At the DFT-PBEsol level, Te5Se in P1, #1 shows an energy of mixing from Te and Se in the P3121 structure of -3.060 meV/atom.

According to DFT-HSE06, a V_Al^{0} center (site 1 of 4) in ordered Ga0.5Al0.5As in P3m1, #156 (supercell of 48 atoms) (remark: doubtful: the moment doesn't fit the electron count, so bands are partly filled on this k-mesh) has a calculated widest gap near the Fermi level of 0.813 eV, a calculated gap between filled and empty levels of 0.000 eV, a net spin moment of the cell of 1.989 μB and a largest spin moment on one atom of 0.311 μB.

According to PBEsol+D3, ordered GaP0.4As0.6(11-20) surface in R3m, #160 (d_slab = 3.9 Å) has a calculated smallest direct gap of 1.955 eV. In experiments on bulk GaP0.4As0.6 (alloy, F-43m), the band gap is 1.91 eV (300 K).

At the non-SCC DFTB+LJ (tight binding) level, cubic BN(110) surface (d_slab = 8.9 Å) shows a surface energy of 1.73 J/m2.

At the DFT-r2SCAN level, a Cu_Zn center in MgCdZnO3 in P3m1, #156 (site fraction 1/4) shows a net spin moment of the cell of 1 μB and a largest spin moment on one atom of 0.660 μB.

According to DFT-PBE, Bi substituting for Ti in ZrTiO4 in I-4m2 (under -1% of biaxial strain in the (001) plane, 1 in 5) (remark: doubtful: it includes the strain energy of another functional's geometry) has a substitution energy of 7.18 eV.

According to DFT-r2SCAN, Ag substituting for Pb in La4Pb3 in I-43d (1 in 12) has a substitution energy of 2.15 eV.

According to DFT (LDA), WC-type NbN(11-20) surface in P-6m2, #187 (d_slab = 8.8 Å) has a work function of 4.33 eV. Measurements on NbN (phase not stated) find a work function of 3.92 eV.

According to DFT-r2SCAN, a neutral Si vacancy (site 2 of 2) in Sn3GeSi2N8 in Pm (28-atom cell, from the pure elements) (remark: doubtful: it includes the strain energy of another functional's geometry) has a defect formation energy of 10.83 eV.

According to PBE+D3(BJ), a sheet of TaMoS4 in Pm (1 layer) has a mean distance to the nearest neighbour of 2.428 Å, a height between the outermost atoms of 3.138 Å, a lattice constant a of 3.246 Å and a lattice constant b of 5.628 Å.

According to DFT-PBE, the (110) surface of B2 NiAl in Pm-3m (6.1 Å film) has a density of states within about 0.2 eV of the Fermi level of 0.503 states/eV per atom.

According to DFT-r2SCAN, HfCoNiSi2(010) surface in C2/m, #12 (d_slab = 5.5 Å) has a surface energy of 2.57 J/m2.

According to DFT-PBE, the (100) surface of Mg2SnSiN4 in I-4 (11.8 Å film) has a mean distance to the nearest neighbour of 1.877 Å, a distance between the film's outermost nuclei of 11.10 Å and a shortest distance between two atoms of 1.722 Å.

According to PET-OMat-S (machine-learned potential), ordered AlAs0.5Sb0.5 in Cm, #8 has an energy of formation of 0.01 eV/atom.

According to DFT-PBE, the (101) surface of CuO in P42/mmc (5.1 Å film) has a work function of 5.57 eV. In experiments on CuO (tenorite, C2/c), the work function is 5.3 eV.

According to DFT-r2SCAN, a (0001) thin film of SiO2 (around 7 angstroms thick, outermost oxygen swapped out for sulfur) has an ionization energy of 7.45 eV.